First-principles data

1. HfBeZn (Immm): r2SCAN+rVV10 magnetic moment per atom 0.00 Bohr magnetons per atom
2. sodium nickel tin oxide (Na2NiSn2O6) (C2/m): r2SCAN+U formation enthalpy -1.84 eV atom⁻¹
3. titanium palladium beryllium silicide (Ti3Pd3BeSi2) (P-62m): DFT-r2SCAN magnetic moment per atom 0.00 Bohr magnetons per atom
4. NaMnRuBr6 (P312): r2SCAN+U+rVV10 formation enthalpy -0.88 eV atom⁻¹
5. L10 CoPt: DFT-r2SCAN V/N 13.3 Å3/atom; vs measured: volume 13.34 Å³/atom (diffraction)
6. 2H-copper indium oxide (P6_3/mmc): DFT-r2SCAN magnetic moment per atom 0.00 Bohr magnetons per atom
7. V-Al compound V3Al (Fm-3m): DFT-r2SCAN crystallographic density Dx 5.25 g/cm3, energy relative to the most stable decomposition products -102 meV/atom, cohesive energy (E_coh) 4.68 eV atom⁻¹
8. barium lanthanum titanium oxide (BaLaTiO4) (P4/nmm): DFT-r2SCAN magnetic moment per atom 0.00 Bohr magnetons per atom